DFT results

Measurements on unstrained CdS (F-43m) find a volume of 24.81 Å³/atom (diffraction).
Task: estimate the AM05 result for zinc blende cadmium sulfide ([111] axis strained uniaxially by +2%).
Answer: atomic volume 25.5 Å3/atom

As measured, CuBiS2 (Pnma) has a volume of 21.81 Å³/atom (diffraction).
Task: estimate the PET-OMAD-S (machine-learned potential) result for emplectite CuBiS<sub>2</sub>.
Answer: atomic volume 21.2 Å3/atom